At the MACE-MPA-0+D3(BJ) (machine-learned potential) level, Na2TaNbO6 (space group C2) shows an E$_{f}$ of -2.66 eV atom⁻¹.
According to RPBE, the (0001) facet of A-type Sc$_{2}$O$_{3}$ (d$_{slab}$ = 16.7 Å) has an EA of 2.89 eV.
At the PBE level, the (010) facet of anticotunnite Na$_{2}$S (d$_{slab}$ = 8.6 Å) shows a mean distance to the closest neighbouring atom of 2.709 angstrom, a vertical distance between the film's topmost and bottommost nuclei of 7.134 angstrom and a shortest nearest-neighbor distance of 2.676 angstrom.
At the SevenNet-l3i5 (machine-learned potential) level, Mg3Al2O6 (space group R3m) shows an elastic modulus C$_{44}$ of 54.30 GPa and a ν$_{H}$ of 0.345.
According to PBEsol, a neutral Cl vacancy in K$_{2}$PdCl$_{4}$ (space group #123) (28-atom simulation cell, with respect to the elemental phases) has a formation energy E$_{f}$ of 2.50 eV.
According to PBE, Ba2ZrSnO6 (space group Fm-3m) has an E$_{f}$ of -2.76 eV atom⁻¹.
According to PBEsol, neutral interstitial N in ZrTiInC (space group #187) (32-atom simulation cell, with respect to the elemental phases) has a formation energy E$_{f}$ of -0.23 eV.
According to ADP (force field), the (110) surface of Nb (space group Im-3m) (6.9 Å film) has a γ$_{surf}$ of 1.55 J m⁻². As measured, Nb (Im-3m) has a mean surface energy of 2.1 J/m² (high temperature, printed temperature unit doubtful).
According to PBE, the (11$\bar{2}$0) facet of ZnGeN$_{2}$ (space group #160) (d$_{slab}$ = 6.4 Å) has an ionization potential (IP) of 5.61 eV.
According to MACE-MPA-0 (machine-learned potential), a neutral O vacancy (next to 1 Hf and 2 Sn) in HfSn$_{2}$GeO$_{8}$ (space group #71) (24-atom simulation cell, with respect to the elemental phases) has a formation energy E$_{f}$ of 4.32 eV.
According to PET-MAD-S 1.6+D3(BJ) (machine-learned potential), a nanosheet of ordered In$_{0.5}$Ga$_{0.5}$O (space group #160) (3 ML) has a cleavage energy of 0.62 J m⁻².
According to PBEsol, KBr (space group Pm-3m) has a theoretical energy band gap of 3.99 eV. In experiments on KBr (Fm-3m), the band gap is 7.4 eV.
According to mBJ, MgZn$_{2}$O$_{3}$ (space group #8) has a theoretical energy band gap of 3.28 eV. As measured, MgZn2O3 (alloy, P63mc) has a band gap of 3.99 eV (film, optical transmission).
At the LDA level, the (11-20) surface of ScInN2 (space group R-3m) (8.2 Å film) (remark: doubtful: the gap is so narrow that the bands may be crossed or inverted) shows a theoretical energy band gap of 0.05 eV.
At the PBEsol level, the (001) surface of B20 CoSi (space group P213) (4.4 Å film) shows a mean distance to the closest neighbouring atom of 2.266 angstrom, a vertical distance between the film's topmost and bottommost nuclei of 2.821 angstrom and a shortest nearest-neighbor distance of 2.254 angstrom.
According to r2SCAN, the (100) facet of PbSrNb$_{2}$O$_{6}$ (space group #121) (d$_{slab}$ = 11.5 Å) (remark: doubtful: it includes the strain energy of another functional's geometry) has a γ$_{surf}$ of 1.12 J m⁻².
At the HSE06 level, the (100) facet of ordered HgSe$_{0.8}$Te$_{0.2}$ (space group #119) (d$_{slab}$ = 8.8 Å) shows an ionization potential (IP) of 5.64 eV.
According to WC, the (11$\bar{2}$0) facet of ordered AlP$_{0.2}$As$_{0.8}$ (space group #160) (d$_{slab}$ = 4.0 Å) (remark: doubtful: it includes the strain energy of another functional's geometry) has a γ$_{surf}$ of 0.67 J m⁻².
At the PBE level, a neutral N vacancy in Ti$_{2}$N$_{2}$O (space group #36) (periodic cell with 30 atoms) shows a cell spin magnetic moment of 1 μ_B and a largest local magnetic moment (spin contribution) of 0.117 μ_B.
At the PBEsol level, the (100) surface of Co2NiSi6 (space group I4/mmm) (7.5 Å film) shows a γ$_{surf}$ of 1.88 J m⁻².
According to PBE, a (100)-oriented film of BaAl$_{4}$ (with a thickness of about 9 Å) has a cell parameter a of 4.580 angstrom, a b-axis lattice constant of 11.33 angstrom, a mean distance to the closest neighbouring atom of 2.862 angstrom and a thickness d from the bottommost to the topmost atom of 7.107 angstrom.
At the PBEsol level, a neutral Se vacancy (next to 1 Ga and 2 In) in a sheet of InGaSe2 (48-atom cell, from the pure elements) shows a formation energy E$_{f}$ of 1.67 eV.
According to PET-OMat-S+D3(BJ) (machine-learned potential), InGaAlSb$_{2}$As (space group #6) has a compression modulus of 52 GPa.
At the PET-OMat-S+D3(BJ) (machine-learned potential) level, neutral interstitial H in InGaO$_{3}$ (space group #148) (40-atom simulation cell, with respect to the elemental phases) shows a formation energy E$_{f}$ of 0.53 eV.